Simulation summary

## tetragonal Ni2AuGa [P4/mmm]
GGA-PBEsol results
volume per atom: 13 Å³/atom

## rhombohedral aluminum carbide
r²SCAN+D3(BJ)-ATM results
volume per atom: 11 Å³/atom
lab value: volume 11.42 Å³/atom (diffraction)

## trigonal TaMo5 [P-3m1]
OFR2 results
volume per atom: 16 Å³/atom

## trigonal GeSnS3Te [P3m1]
HSE06+D3(BJ) results
volume per atom: 22 Å³/atom

## tetragonal RbAgCl2 [P4/nmm]
DFT-LDA results
volume per atom: 26 Å³/atom

## tetragonal Ti2Mo2N3 [I4/mmm]
HSEsol results
volume per atom: 10 Å³/atom

## orthorhombic InB4N5 [Imm2]
GFN1-xTB (tight binding) results
remark: doubtful: it relaxed to a cell whose proportions differ from the given one's by over 8%
volume per atom: 8 Å³/atom

## tetragonal Ca2Ag2SeTeF2 [P4mm]
r²SCAN results
volume per atom: 20 Å³/atom

## monoclinic Rb5TlC2O6F2 [Pm]
GGA-PBEsol results
volume per atom: 18 Å³/atom

## tetragonal LuTi2InC [P4/mmm]
PET-OMat-S (machine-learned potential) results
volume per atom: 17 Å³/atom

## tetragonal LaTi2Si2C [P4/mmm]
PET-OMAD-S (machine-learned potential) results
volume per atom: 17 Å³/atom

## cubic Rb2NaCdF6 [Fm-3m]
GGA-PBEsol results
volume per atom: 17 Å³/atom